Computed values

DFT (PBEsol) gives rhombohedral KLiNaSb (space group R3m) a calculated band gap of 0.23 eV. HSE06 hybrid DFT predicts that monoclinic Br$_{2}$HgI$_{2}$Ti$_{2}$ (space group C2/m) has a calculated band gap of 0.53 eV. DFT (PBEsol) predicts that tetragonal AlH$_{5}$K$_{2}$ (space group P4/mmm) has a calculated band gap of 2.13 eV. evGW0@r²SCAN gives tetragonal Br$_{2}$Cl$_{4}$HfK$_{2}$ (space group I4/m) a calculated band gap of 7.02 eV. TPSS gives MgMoPt6 (space group P4/mmm) a calculated band gap of 0.00 eV. PBEsol+DMFT predicts that cubic C$_{4}$Cr$_{3}$Nb (space group Pm$\bar{3}$m) has a calculated band gap of 0.00 eV. evGW0@r²SCAN predicts that rhombohedral Cd$_{2}$MgO$_{6}$W (space group R3) ([0001], [11$\bar{2}$0] shear strain component = +1.5%) has a calculated band gap of 4.08 eV. MS2 gives cubic indium monotelluride (InTe) (space group Fm$\bar{3}$m) (-1% strain applied along the [111] axis) a calculated band gap of 0.00 eV. When unstrained InTe (tetragonal TlSe-type, I4/mcm) is measured, the band gap is 0.4 eV (77 K, scanning tunnelling spectroscopy).